DFT results

SevenNet-l3i5 (machine-learned potential) predicts that W6AgSe8 (R-3) (using the Cr6AgSe8 cell parameters) has a bulk modulus of 99 GPa. MACE-MPA-0 (machine-learned potential) predicts that UPt2Al3 (P6/mmm) (remark: not the ground state) has a volume of 17.5 Å³/atom. PET-MAD-S 1.6 (machine-learned potential) predicts that Hf5TaAg2 (P-4m2) (uniaxial strain ∥ [001]: +2.4%) has a volume of 20.0 Å³/atom. rev-vdW-DF2 predicts that PbSi4C5 (Cm) (remark: doubtful: it includes the strain energy of another functional's geometry) has an energy of formation of 0.13 eV/atom. PBEsol+DMFT gives Cd3MnS3Se (Amm2) (+2% biaxial strain in the (001) plane) a largest lasting moment of a d shell in the paramagnet of 4.794 μB and a largest instantaneous moment of a d shell of 4.816 μB. GFN1-xTB (tight binding) gives GeBi2Te4 (R-3m) (uniaxial strain ∥ [11-20]: -1.2%) a volume of 28.3 Å³/atom. As measured, unstrained GeBi2Te4 (R-3m) has a volume of 29.61 Å³/atom (diffraction). HSE06 predicts that BaHfBi2O8 (C2/m) has a calculated band gap of 2.18 eV. r2SCAN+D3(BJ) gives beta-InSe (pressurized to 1 GPa) (remark: without LO-TO splitting) a top optical phonon of 234 cm-1. In the lab, InSe (P63/mmc) at ambient pressure shows a highest zone-centre phonon of 227 cm⁻¹ (micro-Raman at room temperature). HSE06+D3(BJ) gives C12H14N4O6Zn (P-1) a calculated band gap of 4.05 eV. r2SCAN predicts that Cu4Ge2Se3S3 (Pmm2) (Pmm2 configuration, 56% heteroatomic pairs) has a reflectance at 589 nm of 27.49 %, a refractive index at 589 nm of 2.822, an extinction coefficient at 589 nm of 0.979, a refractive index at 193 nm of 2.207 and an extinction coefficient at 193 nm of 1.533. HSE06+D3 predicts that CFN (I4mm) (pressurized to 4 GPa) has a calculated band gap of 7.66 eV. PBEsol gives PdNiIn4 (P4/mmm) a volume of 20.3 Å³/atom. r2SCAN+SOC gives CrS (P63/mmc) (remark: not the ground state) a net moment of 1.99 μB/atom. AM05 gives BaLa2Ir (R-3m) (+0.5% biaxial strain in the (0001) plane) (remark: doubtful) a mean Fermi velocity of 2.922 10⁵ m/s. r2SCAN predicts that SrPdCu4 (P-6m2) (+1.5% biaxial strain parallel to (0001), zero out-of-plane strain) has an energy relative to the unstrained cell of 4.029 meV/atom and a mean in-plane stress, positive in tension of 2.845 GPa. LDA predicts that PbCdSnSe3 (P3m1) (remark: doubtful: the gap is so narrow that the bands may be crossed or inverted) has a calculated smallest direct gap of 0.204 eV. r2SCAN+rVV10 gives Sn5Te7 (P-3m1) a volume of 31.9 Å³/atom. rVV10 gives ordered MoBr3.5Cl0.5 (Cm) a net moment of 0.20 μB/atom. HSE06 gives TaNb3Co4P4 (Pm) a calculated band gap of 0.00 eV. PBEsol gives MoIr3 (P63/mmc) (uniaxial strain ∥ [1-100]: +1.5%) a volume of 14.3 Å³/atom. When unstrained MoIr3 (P63/mmc) is measured, the volume is 14.29 Å³/atom (diffraction). PBEsol predicts that Ta2W3Ti2 (R-3m) has a volume of 16.2 Å³/atom. r2SCAN predicts that NaGaSbH (P63mc) has a volume of 21.9 Å³/atom. r2SCAN predicts that Y3Ga2Al2N7 (R3m) has a volume of 11.3 Å³/atom. r2SCAN+rVV10 gives WOBr2I2 (P-1) (P-1 configuration, 57% heteroatomic pairs) an energy relative to the C2/m order of 6.481 meV/atom.